DFT results

crystal	space group	system	functional	remark	result	measured
delafossite AgAlO2	R-3m	Mg substituting for Al, 1 in 7	PBEsol	doubtful: it includes the strain energy of another functional's geometry	ΔE_sub 2.43 eV	-
hexagonal MnFeP	P-62m, #189	-	revTPSS	-	total magnetic moment per atom 1.43 μB per atom	-
tetragonal Sn2CuO3	P4/nmm, #129	isolated sheet, 2 layers	LDA	-	vacuum work function 4.34 eV	-
monoclinic Ta3NbO10	Pm, #6	-	LDA	-	theoretical band-gap energy 2.79 eV	-
CuAl	-	(110) surface slab, about 10 Å thick	LDA	-	theoretical band-gap energy 0.00 eV	-
beta-potassium carbonate	-	neutral copper interstitial (Cu_i), 36-atom cell	r2SCAN+D4	doubtful: the result may have an error that comes from the set-up or the analysis	largest on-site spin moment 0.115 μB	-
TaTi4C5	R-3m	-	GFN1-xTB (tight binding)	-	second-order elastic constant C44 170.4 GPa; Poisson's ratio (Voigt–Reuss–Hill average) 0.247	-
SiGe2N4	P21/m	(010) surface, 7.6 Å film	LDA	-	IP 6.17 eV	-
orthorhombic bismuth selenide	Pnma, #62	chromium atom occupying a bismuth lattice site (CrBi) (site 1 of 2), 12.5% Cr	r2SCAN0	-	theoretical largest spacing between adjacent energy levels near the Fermi level 1.986 eV; theoretical HOMO-LUMO gap 1.986 eV; net spin magnetic moment per cell 3 μB; largest on-site spin moment 3.426 μB	undoped Bi2Se3 (tetradymite, R-3m): band gap 0.27 eV (298 K)
tetragonal Fe2CoNi	P4/mmm, #123	(110) slab, 3.4 Å film	LDA	-	DOS near EF (about ±0.2 eV) 1.356 states/eV per atom; spin polarisation near the Fermi level -55.49 %; largest on-site spin moment 2.630 μB	-
Co2GaAs	-	(001) film, about 9 Å thick (on the ordered crystal's own axes), with Fe for the outermost Co	PBE	-	average nearest-neighbour interatomic distance 2.364 angstrom; vertical height h between the lowest and highest atoms 8.111 angstrom; distance from a substituted site to the nearest host atom in the film 2.399 angstrom	-
monoclinic NiCuSe2S2	P2/m, #10	(110) slab, 8.7 Å film	PBE	-	vacuum work function 4.92 eV	-
TaNb4N5	Amm2	-	WC	-	DOS near EF (about ±0.4 eV) 0.146 states/eV per atom	-
orthorhombic Cu3RhCo2Al6	Cmmm, #65	-	LAK	-	DOS near EF (about ±0.4 eV) 0.321 states/eV per atom; spin polarisation near the Fermi level -19.07 %	-
CaAs2O6	P-31m	Ge substituting for As, 1 in 6	PBE	-	theoretical largest spacing between adjacent energy levels near the Fermi level 3.285 eV; theoretical HOMO-LUMO gap 0.000 eV	-
orthorhombic Mg2LaNi	Cmcm, #63	(001) slab, 16.5 Å film	r2SCAN	-	vacuum work function 3.28 eV	-
anatase hafnium oxide	-	-	optB88-vdW	-	V/N 14.2 Å³/atom	HfO2 (P21/c): volume 11.53 Å³/atom (diffraction)
orthorhombic HZO	Pmmn, #59	-	r2SCAN	-	theoretical min. direct gap 4.823 eV	-
Ga5AsSb4	I-4	(100) surface, 19.0 Å film	HSE06@PBE	-	theoretical band-gap energy 1.12 eV	bulk GaAs0.2Sb0.8 (alloy, F-43m): band gap 0.68 eV (polycrystal, 300 K, optical)
hexagonal hafnium disulfide	P6_3mc, #186	isolated sheet, 1 layer	HSE06	-	electron affinity χ 4.90 eV	-
orthorhombic antimony selenide	-	isolated sheet, 2 layers	r2SCAN+D3(BJ)	-	electron affinity χ 4.19 eV	Sb2Se3 (Pnma): electron affinity 4.15 eV
rhombohedral Sb2Se2Te	R-3m, #166	magnesium atom occupying an antimony lattice site (MgSb), 7.14% Mg	PBE+D3(BJ)	-	cell length a 4.082 angstrom; unit-cell parameter c 28.64 angstrom; average distance from the dopant site to its 6 nearest neighbors 2.877 angstrom; relative change in mean atomic volume -1.085 %	-
orthorhombic PtPdSi2	Pmn2_1, #31	-	PBE	-	V/N 15.3 Å³/atom	-
tetragonal HfTa2C3	I4/mmm, #139	(001) slab, 13.5 Å film	rev-vdW-DF2	-	DOS near EF (about ±0.2 eV) 0.324 states/eV per atom	-